{"formula": "PtSi4Zr3", "sg": "Pm", "xc": "PBEsol", "density [g/cm³]": 7.133, "mean distance to the nearest neighbour [Å]": 2.539, "lattice constant a [Å]": 5.224, "lattice constant b [Å]": 3.838, "lattice constant c [Å]": 6.823, "β of the conventional cell [°]": 98.57}
{"formula": "AuInO2", "sg": "P63/mmc", "xc": "PET-OMat-S (machine-learned potential)", "volume [Å³/atom]": 15.4}
{"formula": "ordered Sn0.75Ge0.25O", "sg": "C2/m", "xc": "HSE06@PBE", "theoretical band gap [eV]": 0.68}
{"formula": "FHfN", "sg": "F-43m", "case": "under uniaxial strain of -2.4% in the [111] direction", "xc": "PBE", "theoretical band gap [eV]": 3.85}
{"formula": "rhombohedral potassium niobium oxide", "sg": "R3m", "case": "under uniaxial strain of +1% in the [11-20] direction", "xc": "CHGNet 0.3.0 (machine-learned potential)", "energy relative to the unstrained cell [meV/atom]": -0.443, "uniaxial stress, positive in tension [GPa]": -0.059}
{"formula": "Mg2O6SnTi", "sg": "R3", "case": "ε_biax = -3.6% in the (10-10) plane", "xc": "rigid-ion Morse (force field)", "volume [Å³/atom]": 10.5}
{"formula": "Br6CeLa", "sg": "P-6", "case": "under uniaxial strain of -1.5% in the [0001] direction", "xc": "PBE", "largest spin moment on one atom [μB]": 0.993, "uniaxial stress, positive in tension [GPa]": -0.340}
{"formula": "BiGe2Sb3Te8", "sg": "R3m", "xc": "PET-MAD-S 1.6 (machine-learned potential)", "volume [Å³/atom]": 30.3}
{"formula": "Al2CoRu", "sg": "I4/mmm", "case": "under uniaxial strain of -1% in the [100] direction", "xc": "MACE-MPA-0 (machine-learned potential)", "volume [Å³/atom]": 12.6}
{"formula": "InGa5P6", "sg": "P3m1", "xc": "LDA", "hole mass (harmonic mean over directions) [m_e]": 0.267}
{"formula": "TaVP2", "sg": "C2", "case": "+1% biaxial strain in the (001) plane, other dimensions held", "xc": "r2SCAN", "energy relative to the unstrained cell [meV/atom]": 4.158, "mean in-plane stress, positive in tension [GPa]": 4.593}
{"formula": "zinc-blende cadmium(II) oxide", "case": "ε_biax = +2% in the (110) plane", "xc": "LDA", "remark": "without LO-TO splitting", "highest zone-center phonon frequency [cm-1]": 352, "experiment": "unstrained CdO (rocksalt, Fm-3m): highest zone-centre phonon 262 cm⁻¹ (infrared measurements)"}